DFT results

compound & symmetry & system & functional & remark & result & experiment \\
\hline
BiSBr (bismuth sulfide bromide) & P2_1/m & -0.8% biaxial strain in the (100) plane & r2SCAN+D4+SOC & - & volume per atom 30.5 A^3/atom & unstrained BiSBr (Pnma): volume = 26.00 Å³/atom (diffraction) \\
Mg2ZnCdTe4 & Pm & +1.2% biaxial strain in the (001) plane & r²SCAN & - & lowest ω_opt(Γ) (< 0 if imaginary) 35.77 1/cm; one-third of the trace of the high-frequency dielectric tensor 6.125; polarization-averaged long-wavelength refractive index 2.475 & - \\
VWCN & P3m1 & - & GGA-PBEsol & without LO-TO splitting & highest optical phonon frequency at Γ 731 1/cm & - \\
Ag4Li2InGa & Cmmm & on the lattice of Ag4Zn2InGa & HSE06 & - & calculated energy band gap 0.00 eV & - \\
MgCdZn2S4 & P-42m & +1% biaxial strain in the (001) plane & GGA-PBEsol & - & volume per atom 21.5 A^3/atom & - \\
NaMoO2 & R-3m & - & GGA-PBEsol & without LO-TO splitting & highest optical phonon frequency at Γ 632 1/cm & - \\
Sn3AsO4F3 & R3 & - & GGA-PBEsol & - & lowest ω_opt(Γ) (< 0 if imaginary) 59.98 1/cm; one-third of the trace of the high-frequency dielectric tensor 3.824; polarization-averaged long-wavelength refractive index 1.956; birefringence (n_e − n_o) 0.050 & - \\
In2PSb & R3m & - & r2SCAN+SOC & - & DOS near E_F (about ±0.2 eV) 0.024 states/eV per atom & - \\